r2SCAN run on Sm4Mg13Ni4Cd3 (space group Immm, orthorhombic) finished: volume per atom = 21.4 Å3/atom
PBEsol run on 1T-PtSe2 (space group P-3m1, trigonal) finished: volume per atom = 19.9 Å3/atom; vs observed: volume 20.18 Å³/atom (diffraction)
r2SCAN run on YZrNS2 (space group Fddd, orthorhombic) finished: volume per atom = 20.6 Å3/atom
r2SCANh run on Ba3HgTa2O9 (space group P-3m1, trigonal) finished: volume per atom = 14.8 Å3/atom
r2SCAN+rVV10 run on La2BiI2 (space group P-3m1, trigonal) finished: volume per atom = 40.1 Å3/atom
r2SCAN+rVV10 run on AgAl3S5 (space group P1, triclinic) finished: volume per atom = 21.2 Å3/atom
r2SCAN run on MnC3S (space group C2/m) finished: volume per atom = 15.5 Å3/atom
HSE06 run on K4MgSb2 (space group R-3m, rhombohedral) finished: volume per atom = 46.0 Å3/atom
r2SCAN+rVV10 run on NaTlTe2 (space group I-42d, tetragonal) finished: volume per atom = 38.8 Å3/atom
r2SCAN run on Tl2TaF7 (space group P-4m2, tetragonal) finished: volume per atom = 18.1 Å3/atom
r2SCAN run on MnFeCoIr (space group F-43m) finished: volume per atom = 12.9 Å3/atom
r2SCAN run on LiMg2Mn2Te5 (space group C2, monoclinic) finished: volume per atom = 32.1 Å3/atom
HSEsol run on Ag2TeSe2S (space group Cc, monoclinic) finished: volume per atom = 24.5 Å3/atom
PBE run on Ti4NiBi2 (space group I4/mcm, tetragonal) finished: volume per atom = 19.6 Å3/atom
r2SCAN run on Cu3TaTe4 (space group P-43m, cubic) finished: volume per atom = 26.5 Å3/atom
PBE run on Al5C3N (space group P63/mmc, hexagonal) finished: volume per atom = 11.3 Å3/atom; vs observed: Al5C3N (P63mc): volume 11.22 Å³/atom (diffraction)
PBE run on MoNi7 (space group Fm-3m, cubic) finished: volume per atom = 11.5 Å3/atom
r2SCAN+U run on PbFe4O2F10 (space group Amm2, orthorhombic) finished: volume per atom = 14.0 Å3/atom
r2SCAN+rVV10 run on CsBeF3 (space group Pnma, orthorhombic) finished: volume per atom = 17.5 Å3/atom; vs observed: volume 18.54 Å³/atom (diffraction)
r2SCAN run on Co3Ga2Al (space group P4/mmm, tetragonal) finished: volume per atom = 11.6 Å3/atom
r2SCAN run on KSi3O5N (space group P21) finished: volume per atom = 14.0 Å3/atom
r2SCAN run on Ca6CoP4 (space group P63mc) finished: volume per atom = 23.2 Å3/atom
r2SCAN run on Ba3Al4 (space group I4/mmm, tetragonal) finished: volume per atom = 34.3 Å3/atom
r2SCAN run on Ti4Ni4Be2Si5 (space group I4/mmm, tetragonal) finished: volume per atom = 12.3 Å3/atom
r2SCAN run on CsBaSb (space group P4/nmm, tetragonal) finished: volume per atom = 53.4 Å3/atom
r2SCAN run on LiTaO3 (space group Pnma, orthorhombic) finished: volume per atom = 10.1 Å3/atom; vs observed: LiTaO3 (R3c): volume 10.57 Å³/atom (293 K, diffraction)
PBE run on CrAu3 (space group Pm-3m, cubic) finished: volume per atom = 17.4 Å3/atom
vdW-DF-cx run on CdI2-type PdTe2 finished: volume per atom = 24.1 Å3/atom; vs observed: volume 23.90 Å³/atom (113 K, diffraction)
r2SCAN run on GdPtAu (space group Imm2, orthorhombic) finished: volume per atom = 21.4 Å3/atom
r2SCAN+rVV10 run on ZnTaO3F (space group P-1) finished: volume per atom = 11.5 Å3/atom
r2SCAN+D4 run on ClF·HF (space group P21, monoclinic) finished: volume per atom = 18.6 Å3/atom
r2SCAN+rVV10 run on Fe2OBr (space group P4/mmm, tetragonal) finished: volume per atom = 15.8 Å3/atom